Experimentally, bulk InCuSSe (alloy, I-42d) has a band gap of 1.2 eV. revPBE+D3(BJ) predicts that the InCuSSe(010) surface in Cc (12.1 Å thin film) has a calculated smallest direct gap of 0.675 eV.
HSE06@PBE gives the GeSiO4(001) surface in P21 (21.1 Å thin film) a calculated smallest direct gap of 4.586 eV.